First-principles data

We ran DFT-r2SCAN on ScIn2AlN4 (Cmmm) and found that its computed band gap is 1.53 eV.
We ran DFT-r2SCAN on SrBaSi (F-43m, #216) and found that its shear modulus (Hill average) is 14.12 GPa, its Young's modulus (Hill average) is 35.96 GPa, its elastic constant C11 is 57.73 GPa, its elastic constant C12 is 10.82 GPa and its elastic constant C44 is 9.92 GPa.
When CsTlO2 (R3m) is calculated with SOGGA, the hole mass (harmonic mean over directions) is 1.548 m_e.
We ran HSEsol+SOC on TiPtPd2 (P4/mmm) and found that its volume is 14.4 Å³/atom.
We ran DFT-r2SCAN on AlCuRuMo5 (Pmm2, #25) and found that its electron-phonon coupling constant λ is 0.520 and its electrons' mean free path at 300 K is 3.930 nm.
When ordered Cd0.75Hg0.25S0.25Se0.25Te0.5 (Cm, #8) is calculated with Stillinger-Weber (force field), the bulk modulus is 48 GPa.
When silver(I) hexafluoroantimonate (AgSbF6) (R-3, #148) (at a pressure of 3 GPa) is calculated with DFT-r2SCAN, the volume is 13.9 Å³/atom. Measurements on AgSbF6 (Ia-3) at ambient pressure find a volume of 14.70 Å³/atom (diffraction).
We ran DFT-PBEsol on MgInAlSeS3 (P1) and found that its formation energy is -0.97 eV/atom.
We ran rigid-ion Morse (force field) on ordered Si0.5Ge0.5O2 (P1, #1) (at a pressure of 4 GPa) and found that its lowest optical phonon at the zone centre (negative if imaginary) is 88.79 cm⁻¹.
We ran DFT-PBEsol on KSePS (Cc, #9) and found that its formation energy is -0.62 eV/atom.
When Cu2YGeAs (I4mm, #107) is calculated with DFT-r2SCAN, the density of states within about 0.2 eV of the Fermi level is 0.461 states/eV per atom.
We ran DFT-HSE06 on Sr6Ca2N4Se (R3m) (+0.8% biaxial strain in the (0001) plane) and found that its strain normal to the (0001) plane is -0.550 %.
We ran DFT (LDA) on VZrBr6 (P-31m, #162) (at a pressure of 1.5 GPa) and found that its largest spin moment on one atom is 2.196 μB.
We ran DFT-HSE06 on LaLi2AgP2 (P-3m1, #164) (at the lattice parameters of NaLi2LaP2) and found that its computed band gap is 0.91 eV.
When Pb3CdSSe3 (Cm) is calculated with DFT-r2SCAN, the lowest optical phonon at the zone centre (negative if imaginary) is 43.57 cm⁻¹.
We ran DFT-PBEsol on Mg2Sn2P3Sb (C2) and found that its hole mass (harmonic mean over directions) is 0.191 m_e, its shear modulus (Hill average) is 22.65 GPa, its Young's modulus (Hill average) is 59.47 GPa, its highest zone-centre vibration of the computed cell is 349.6 cm⁻¹, its Poisson's ratio (Hill average) is 0.313 and its longitudinal speed of sound in a polycrystal is 4.635 km/s.